Computed values

Q: What does PET-OMat-S (machine-learned potential) give for hexagonal CeLaRu<sub>2</sub>Sn<sub>2</sub> (space group P-6m2) (remark: without LO-TO splitting)?
A: The highest-frequency Γ mode without LO–TO splitting is 195 1/cm.

Task: estimate the DFT-LDA result for Y3TlZnP4 (space group P-43m) (remark: without LO-TO splitting).
Answer: highest-frequency Γ mode without LO–TO splitting 315 1/cm

Task: estimate the DFT (r2SCAN) result for tetragonal ordered Zr<sub>0.5</sub>Ti<sub>0.5</sub>CoSb (space group P-4m2) (remark: without LO-TO splitting).
Answer: highest-frequency Γ mode without LO–TO splitting 265 1/cm

Experiment gives HgS (P3121) a highest zone-centre phonon of 342 cm⁻¹ (Raman and infrared spectroscopy).
Task: estimate the DFT (r2SCAN) result for hexagonal HgS (space group P6<sub>3</sub>mc) (remark: without LO-TO splitting).
Answer: highest-frequency Γ mode without LO–TO splitting 282 1/cm

Task: estimate the MACE-MPA-0 (machine-learned potential) result for Pd3Ni3Zn2N2 (space group P4mm) (remark: without LO-TO splitting).
Answer: highest-frequency Γ mode without LO–TO splitting 643 1/cm

Q: What does SevenNet-l3i5 (machine-learned potential) give for cubic CoO<sub>6</sub>Sn<sub>2</sub>Ta (space group Fm-3m) (remark: without LO-TO splitting)?
A: The highest-frequency Γ mode without LO–TO splitting is 732 1/cm.

Task: estimate the DFT-LDA result for 1T-Se<sub>2</sub>Sn (space group P-3m1) (-1.5% isotropic strain within the (0001) plane) (remark: without LO-TO splitting).
Answer: highest-frequency Γ mode without LO–TO splitting 251 1/cm

Q: What does PET-OMat-S (machine-learned potential) give for Ti2V3Mo3 (space group Pmm2) (remark: without LO-TO splitting)?
A: The highest-frequency Γ mode without LO–TO splitting is 278 1/cm.

Task: estimate the DFT (PBEsol) result for orthorhombic AlN<sub>3</sub>Sc<sub>2</sub> (space group Imm2) (remark: without LO-TO splitting).
Answer: highest-frequency Γ mode without LO–TO splitting 638 1/cm

Task: estimate the MACE-MPA-0 (machine-learned potential) result for hexagonal CuO<sub>2</sub>Sc (space group P6<sub>3</sub>/mmc) (fixed CuGaO<sub>2</sub> cell) (remark: without LO-TO splitting).
Answer: highest-frequency Γ mode without LO–TO splitting 801 1/cm

Q: What does revPBE give for tetragonal Ag<sub>2</sub>Al<sub>2</sub>Sr (space group I4/mmm) (remark: without LO-TO splitting)?
A: The highest-frequency Γ mode without LO–TO splitting is 305 1/cm.

Q: What does DFT (PBEsol) give for rhombohedral C<sub>2</sub>SiZr (space group R3m) (remark: without LO-TO splitting)?
A: The highest-frequency Γ mode without LO–TO splitting is 765 1/cm.